compound & space group & case & functional & remark & result & experimental value \\
\hline
C$_{16}$H$_{11}$N$_{3}$ & P$\bar{1}$ & at 2 GPa & HSE06+D3 & - & unit cell dimension a 8.203 Å; cell parameter along the b axis 8.313 Å; unit-cell edge length c 8.604 Å; calculated density 1.567 g/cc; mean distance to the closest neighbouring atom 1.157 Å; shortest H–neighbor distance in the first coordination shell 1.076 Å & - \\
V2CoNiSi2 & P-4m2 & +0.5% biaxial strain in the (001) plane & PBEsol & - & N(E) within ~0.2 eV of E$_{F}$ 1.080 states/eV per atom; largest on-site spin moment 0.166 μ_B; strain-induced change in total energy 0.632 meV/atom; average in-plane normal stress (+ tensile, − compressive) 1.620 GPa & - \\
PdSBr & C2/m & - & evGW0@r2SCAN & - & calculated minimum vertical band gap 2.168 eV & - \\
CrMoP2 & P-6m2 & P-6m2 order with 19% unlike pairs & HSEsol & - & N(E) within ~0.4 eV of E$_{F}$ 0.325 states/eV per atom & - \\
AuSnSb & P213 & - & r2SCAN & - & ΔE$_{f}$ -0.1 eV atom⁻¹ & - \\
Mg7 Tl1 & P$\bar{6}$m2 & - & PBEsol & - & volume per atom 23 Å³ per atom & - \\
C9H3BCl4F2N2 & P-1 & at 3 GPa & PET-OMAD-S+D3(BJ) (machine-learned potential) & - & volume per atom 11 Å³ per atom & C9H3BCl4F2N2 (P-1) at ambient pressure: volume = 13.74 Å³/atom (90 K, diffraction) \\
Ca1 Li2 Si1 Te4 & I$\bar{4}$2m & - & PBEsol & - & compression modulus 29 GPa & - \\
BaAu4Sn & F-43m & - & PBEsol & - & volume per atom 22 Å³ per atom & - \\
As1 In3 N2 & I4/mmm & - & PET-OMat-S (machine-learned potential) & - & volume per atom 17 Å³ per atom & - \\
Nb2 Re1 S8 Zr1 & P3m1 & - & HSE06+D3(BJ) & - & calculated band gap 0.0 eV & - \\
In1 Pt2 U1 & Fm$\bar{3}$m & - & LDA & not the ground state & ΔE$_{f}$ -0.5 eV atom⁻¹ & - \\